OFR2 predicts that RhCo in Pnma has a magnetic moment of 1.2 μB/atom.

GGA-PBEsol predicts that titanium disulfide (TiS₂) in C2/m has a volume of 21 Å³/atom. Experiment gives TiS2 (P-3m1) a volume of 18.96 Å³/atom (diffraction).

r²SCAN predicts that ZnWO4 in P2/c (-1% uniaxial strain along [001]) has a calculated band gap of 3.2 eV.

r²SCAN predicts that NiPtScGe₂ in I4̄m2 (remark: doubtful: it includes the strain energy of another functional's geometry) has a formation energy of -0.6 eV/atom.